Computed values

compound; symmetry; system; experiment; method; calculated E_g (direct) [eV]
NaAu3S2; C2/m; -; -; DFT-PBE; 1.197
zinc blende gallium monophosphide; #216; -; smallest direct gap 2.9 eV (sphalerite); PBE0; 3.432
ordered WSe1.5Te0.5; #44; (010)-plane biaxial strain: -1%; -; PBE+D3(BJ); 0.945
In2GaAlO6; R3; -4.5% biaxial strain in the (0001) plane, other dimensions held; -; HSE06@PBE; 4.415
diamond-cubic germanium; #227; -; -; HSEsol; 0.276
hexagonal cadmium(II) telluride; -; (11-20)-plane biaxial strain: +1%; CdTe (P63mc): band gap 1.47 eV (film, UV-Vis absorption); DFT-PBE; 0.762
C1 O4 Si1; #166; -; -; HSE06@PBE; 7.436
YScIn2N4; Cm; -; -; revTPSS; 1.223
ordered Cd0.5Mg0.5Te; #156; (0001)-plane biaxial strain: +0.8%; -; HSE06@PBE; 2.079
willemite-II trisilicon tetranitride; -; -; Si3N4 (cubic spinel, Fd-3m): band gap 4.8 eV (powder, soft X-ray absorption and emission spectroscopy); HSE06@PBE; 5.818
ScGaB2N4; Amm2; +1% uniaxial strain along [010]; -; AM05; 1.907
orthorhombic perovskite barium titanium oxide; -; (010)-plane biaxial strain: -1.5%; unstrained BaTiO3 (tetragonal, P4mm): smallest direct gap 3.05 eV (single crystal, 298 K, from k^2 extrapolation, optical absorption edge); GW (G0W0@PBE); 4.431
ordered GaTe0.5Se0.25S0.25; -; two-dimensional crystal; -; DFT (LDA); 1.495
wurtzite ZnS; P63mc; -2.4% uniaxial strain along [11-20]; unstrained ZnS (2H, P63mc): band gap 3.91 eV (2 K, gap at Gamma); HSE06@PBE; 3.380
Zr3Si3N8; Pm; -; -; DFT-HSE06; 3.025
Au3 Cs1 Se2; #164; lattice parameters set to RbAu3Se2 values; -; revPBE; 2.201